DFT results

AgCu₂I₄ [P4̄2m, no. 111] was studied in HSEsol, where its calculated bandgap energy equals 0.00 eV. Within rev-vdW-DF2, Au₃PdSn₃ [R3̄, no. 148] is found to have an electronic density of states near the Fermi level (within about 0.4 eV) of 0.393 states/eV per atom. Mo₃S₅Se [R3, no. 146] was studied in r2SCAN+rVV10, where its average electron effective mass equals 0.69 m0. Within r2SCAN, Nb6Au7 [R-3m] is found to have a theoretical density of 13.84 g cm⁻³, an average nearest-neighbour interatomic distance of 2.708 Å, a cell parameter a of 5.350 Å, a unit-cell parameter c of 28.12 Å and an average first-shell bond length around the Au site of 2.876 Å. Within PET-OMat-S (machine-learned potential), Cd₃Hg₅Se₄Te₄ [R3m, no. 160] is found to have an elastic stiffness coefficient c44 of 11.74 GPa, a Poisson's ratio (Voigt–Reuss–Hill average) of 0.337, a longitudinal acoustic velocity (polycrystalline average) of 2.866 km s⁻¹, a transverse elastic wave velocity in the polycrystal of 1.423 km s⁻¹ and a θD^el of 147.4 K. Within PBEsol, AgAu5Cu [Imm2] is found to have an electronic density of states near the Fermi level (within about 0.2 eV) of 0.272 states/eV per atom. Within r2SCAN, SrMgPd₂Cd [I4̄m2, no. 119] is found to have a theoretical density of 6.497 g cm⁻³, an average nearest-neighbour interatomic distance of 2.821 Å, a cell parameter a of 4.311 Å, a unit-cell parameter c of 12.03 Å and a mean bond length between the Cd site and its 4 nearest neighbours of 2.731 Å. Within HSE06, MnB2GeO6 [R-3] (spins ferromagnetic) is found to have a maximum site-projected spin moment of 4.516 μ_B. Within revTPSS, BaIn₂O₄ [P2₁/m, no. 11] is found to have an average electron effective mass of 0.32 m0. Within PBEsol, RbHgTlCl6 [P312] (on the lattice of CsHgTlCl6) (remark: doubtful) is found to have a directionally averaged hole effective mass (harmonic mean) of 4.415 m0. In the lab, AgAlS2 (I-42d) at ambient pressure shows a volume of 20.80 Å³/atom (diffraction). Within MACE-MPA-0+D3(BJ) (machine-learned potential), chalcopyrite AgAlS2 [I-42d] (at 3 GPa) is found to have a mean atomic volume of 20.0 A^3/atom. KNp₂Te₆ [Immm, no. 71] (+1% biaxial strain in the (001) plane) was studied in PBEsol, where its electronic density of states near the Fermi level (within about 0.2 eV) equals 1.750 states/eV per atom, its spin polarisation near the Fermi level equals 91.27 %, its E_strained − E_unstrained equals 1.622 meV/atom and its average of the two in-plane principal stresses (tension taken as positive) equals 0.866 GPa. MnFeRhGe [F4̄3m, no. 216] was studied in RPA@PBEsol (remark: doubtful: it includes the strain energy of another functional's geometry), where its formation energy per atom equals -0.27 eV per atom. C₄₆H₄₄N₆S₂ [P1̄, no. 2] was studied in rVV10 (remark: doubtful), where its average electron effective mass equals 3.02 m0. Within PBEsol+SOC, SrCaPt6Ga4 [P6/mmm] (remark: doubtful: it includes the strain energy of another functional's geometry) is found to have a formation energy per atom of -0.83 eV per atom. Al₃AuO₆ [P1̄, no. 2] (at 4 GPa) was studied in HSE06, where its calculated minimum direct band gap equals 3.613 eV. Within r2SCAN, Zr₄AlIn [Cm, no. 8] is found to have a mean atomic volume of 21.5 A^3/atom. Cd₆S₂Se₃Te [Cm, no. 8] was studied in HSE06, where its formation energy per atom equals -0.73 eV per atom. Within HSE06, MgMn₂SSe₂ [Imm2, no. 44] (remark: not the ground state) is found to have a theoretical density of 3.577 g cm⁻³, an average nearest-neighbour interatomic distance of 2.519 Å, a cell parameter a of 4.143 Å, a length of lattice vector b of 4.152 Å, a unit-cell parameter c of 17.50 Å and a mean bond length between the Mn site and its 4 nearest neighbours of 2.544 Å. Fe₅Ge [P3̄m1, no. 164] was studied in PBEsol, where its electronic density of states near the Fermi level (within about 0.2 eV) equals 0.831 states/eV per atom, its spin polarisation near the Fermi level equals -19.31 % and its maximum site-projected spin moment equals 2.384 μ_B. MnAu₃Cu [C2/c, no. 15] was studied in PBEsol+DMFT, where its largest screened d-shell local moment in the paramagnetic phase equals 3.789 μ_B and its max. d-shell μ_inst equals 3.886 μ_B. Within TM, KHSO₃ [P1̄, no. 2] is found to have an average electron effective mass of 1.43 m0. Within r2SCAN, LaYO₃ [Imma, no. 74] is found to have a cell parameter a of 6.007 Å, a length of lattice vector b of 8.672 Å, a unit-cell parameter c of 5.936 Å, a theoretical density of 5.924 g cm⁻³ and an average nearest-neighbour interatomic distance of 2.262 Å. Within r2SCAN, B₅PAs₃Sb [R3m, no. 160] (+3% biaxial strain in the (10-10) plane) is found to have a calculated minimum direct band gap of 1.368 eV. BaSF [C2/m] was studied in PBEsol, where its bulk modulus equals 49 GPa. MgZnSe₂ [P3m1, no. 156] (+4.5% uniaxial strain along [0001]) was studied in r2SCAN, where its calculated minimum direct band gap equals 2.053 eV. LaCoIn6 [P4/mmm] was studied in HSE03, where its electronic density of states near the Fermi level (within about 0.2 eV) equals 0.344 states/eV per atom, its arithmetic mean of the Voigt and Reuss shear moduli equals 28.07 GPa, its aggregate Young's modulus Y (VRH) equals 73.56 GPa, its elastic stiffness coefficient c11 equals 97.15 GPa, its elastic stiffness coefficient c12 equals 54.08 GPa and its elastic stiffness coefficient c13 equals 47.21 GPa. Al₃NO₇ [R3m, no. 160] was studied in rSCAN (remark: doubtful), where its average electron effective mass equals 7.22 m0. In experiments on unstrained SnTe (rock salt, Fm-3m), the refractive index is 6.5 (300 K). rock-salt SnTe [Fm-3m] (+1.5% uniaxial strain along [111]) was studied in vdW-DF-cx, where its R(589 nm) equals 72.82 %, its index of refraction at 589 nm equals 3.267, its imaginary refractive index (589 nm) equals 5.466, its index of refraction at 193 nm equals 1.511 and its imaginary refractive index (193 nm) equals 2.082. CdSr₂RhO₅ [Immm, no. 71] was studied in HSE06 (remark: doubtful: the k-mesh, or the interpolation on it, may be too coarse), where its electronic density of states near the Fermi level (within about 0.2 eV) equals 0.094 states/eV per atom. Sr₈Ir₄CoPd₃ [R3m, no. 160] was studied in rMGGAC, where its net spin moment equals 0.15 μ_B/atom. Within PBEsol, In₅Al₃PSb₇ [Pmm2, no. 25] is found to have a mean atomic volume of 31.2 A^3/atom.